First-principles data

crystal	symmetry	theory	superconducting temperature by anisotropic Eliashberg theory [K]	experimental value
Au2HgTl2Bi	R3m	anisotropic Eliashberg theory in PBEsol	1.3	-
hexagonal zirconium monophosphide	-	anisotropic Eliashberg theory in PBEsol	0.0	-
Pb2ScLu3Te2	P3m1, #156	anisotropic Eliashberg theory in PBEsol	0.0	-
RhTe2	Pnnm	anisotropic Eliashberg theory in PBEsol	3.3	RhTe2 (phase not stated): superconducting temperature 1.51 K
Nb2GeB2	P-6m2	anisotropic Eliashberg theory in PBEsol	0.3	-
TiSiS	P4/nmm, #129	anisotropic Eliashberg theory in PBEsol	0.0	-
CuLa2	C2/m, #12	anisotropic Eliashberg theory in PBEsol	4.9	-
AlCo2Ca2C	Immm, #71	anisotropic Eliashberg theory in PBEsol	9.8	-
MgLa5	Cmmm, #65	anisotropic Eliashberg theory in PBEsol	7.8	-
Cu2Sb	P4/nmm	anisotropic Eliashberg theory in PBEsol	0.0	superconducting temperature 0.085 K (roughly)
InNi5P	P4/mmm, #123	anisotropic Eliashberg theory in PBEsol	0.0	-
LuLa4	Immm, #71	anisotropic Eliashberg theory in PBEsol	8.4	-
Al2ZrSi	I4/mmm, #139	anisotropic Eliashberg theory in PBEsol	3.3	-
PdTeSe	P-3m1	anisotropic Eliashberg theory in PBEsol	1.0	-
B19 CdAu	-	anisotropic Eliashberg theory in PBEsol	0.1	-
Ga2Cu3Y	Cmmm, #65	anisotropic Eliashberg theory in PBEsol	0.1	-
CoZrGeH	P4/nmm, #129	anisotropic Eliashberg theory in PBEsol	0.2	-
Cd5AgNa2	I4/mmm, #139	anisotropic Eliashberg theory in PBEsol	0.5	-
ThSbAs	I4/mmm	anisotropic Eliashberg theory in PBEsol	0.0	-